1. LaRu2SiAs (I4mm), +1% biaxial strain in the (001) plane: MS-B86bl V/N 18.2 Å³ per atom
2. tetragonal LaRhSiN (P4/nmm): HSE06 hybrid DFT V/N 16.2 Å³ per atom
3. wurtzite-stannite Cu2CdSiSe4: DFT (PBEsol) V/N 21.9 Å³ per atom
4. rhombohedral Nb5W3 (R32): HSE06 hybrid DFT V/N 17.4 Å³ per atom
5. monoclinic Zn2BN2Cl (C2/c): PBEsol0 V/N 13.7 Å³ per atom
6. orthorhombic ordered CsCl0.2I0.8 (Immm): r2SCAN meta-GGA V/N 55.7 Å³ per atom
7. NbRh5 (Cmmm): r2SCAN meta-GGA V/N 14.3 Å³ per atom
8. tetragonal ordered Cs0.25K0.75H (I4/mmm), under 1.5 GPa pressure: CHGNet 0.3.0 (machine-learned potential) V/N 23.3 Å³ per atom
9. LiICl2 (R-3m): HSE06 hybrid DFT V/N 39.0 Å³ per atom
10. Al2B3N5 (R3m), at 5 GPa: vdW-DF2 V/N 8.0 Å³ per atom
11. A15 Ti3Au: DFT (PBEsol) V/N 16.0 Å³ per atom; vs observed: volume 16.54 Å³/atom (diffraction)
12. tetragonal WNi6Zn (P4/mmm): HSE06 hybrid DFT V/N 11.3 Å³ per atom
13. trigonal K3BrI2 (P-3m1): PBEsol+D3(BJ) V/N 37.3 Å³ per atom
14. ZnGa2SSe3 (P1): DFT (PBEsol) V/N 22.7 Å³ per atom
15. rhombohedral Ba2HgCu (R3m): DFT (PBEsol) V/N 38.1 Å³ per atom
16. monoclinic SnSeS4 (P2/m): DFT-LDA V/N 20.8 Å³ per atom
17. chalcopyrite copper aluminum diselenide, under biaxial strain of -1% in the (100) plane: SevenNet-0 (machine-learned potential) V/N 22.1 Å³ per atom; vs observed: unstrained CuAlSe2 (I-42d): volume 21.54 Å³/atom (diffraction)
18. trigonal ordered PtS0.5Se1.5 (P-3m1): DFT-LDA (remark: doubtful: it relaxed to a cell whose proportions differ from the given one's by over 8%) V/N 18.8 Å³ per atom
19. cubic K2BiRuO6 (Fm-3m): DFT (PBEsol) V/N 14.6 Å³ per atom
20. rhombohedral GaAl6As5Bi2 (R3m): r2SCAN meta-GGA V/N 25.3 Å³ per atom
21. Ca3BeN2O (P4/mmm): r2SCAN meta-GGA V/N 14.3 Å³ per atom
22. rhombohedral BiGaF6 (R-3): DFT-LDA V/N 13.4 Å³ per atom
23. trigonal Hf3PtSe8 (P-3m1), under biaxial strain of +1.6% in the (0001) plane: r2SCAN+D3(BJ) V/N 24.8 Å³ per atom
24. rhombohedral B3N2P (R32): DFT-LDA V/N 12.0 Å³ per atom